Simulation summary

formula, symmetry, system, functional, remark, result, expt.
BaPb3Mg2F12, Amm2, -, DFT-r2SCAN, doubtful, electron effective mass m* 1.01 m_e, -
rhombohedral Li4Pt3Si, R32, "As incorporated on the Si sublattice, 1 in 4", DFT-PBEsol, -, DOS within ~0.4 eV of E_F 0.260 states/eV per atom, -
monoclinic MnNi4Ge(100), C2/m, 15.0 Å film, HSEsol, doubtful: it includes the strain energy of another functional's geometry, E_surf 1.89 J m⁻², -
cubic magnesium silicide, -, -, r2SCAN0, -, volume 20.9 Å³/atom, volume 21.22 Å³/atom (diffraction)
monoclinic CrFeSb4(110), P2/m, 11.1 Å film, r2SCAN+rVV10, -, DOS within ~0.2 eV of E_F 0.341 states/eV per atom; degree of spin polarisation around E_F -11.65 %; largest local magnetic moment (spin contribution) 3.666 Bohr magnetons, -
TaNbWVS8, Pmm2, -, rVV10, doubtful, degree of spin polarisation around E_F -13.35 %, -
M-type gadolinium tantalate, C2/c, "S incorporated on the O sublattice (4-fold site), 1 in 16", DFT-HSE06, -, calculated widest DOS gap near the Fermi level E_F 4.672 eV; calculated electronic gap between occupied and empty levels 4.672 eV; M_tot per cell 28 Bohr magnetons; largest local magnetic moment (spin contribution) 6.845 Bohr magnetons, -
Ba2AgSbO6, I4/m, "neutral O vacancy (5-fold site), 50-atom cell", DFT-HSE06, -, average outward movement of the atoms coordinating the defect site 0.077 Å; max. displacement of host atoms 0.432 Å, -
hexagonal Ba4Ta2O9, P63/m, "P incorporated on the O sublattice (4-fold site), 1 in 18", PBEsol+SOC, "doubtful: differences from other cells or methods may come from unequal k-meshes, smearings or other settings", largest local magnetic moment (spin contribution) 0.320 Bohr magnetons, -
Sc2SiTe, R-3m, "(10-10) surface, 5.7 Å film", DFT-PBEsol, -, E_surf 1.17 J m⁻², -
tetragonal Sr2Pd(101), I4/mcm, 7.6 Å film, DFT-HSE06, doubtful: the cell's symmetry or starting geometry may have kept it from a lower structure, DOS within ~0.2 eV of E_F 0.597 states/eV per atom, -
MgZr3Ti2, P4/mmm, "(110) surface, 8.5 Å film", DFT-PBEsol, -, E_surf 1.63 J m⁻², -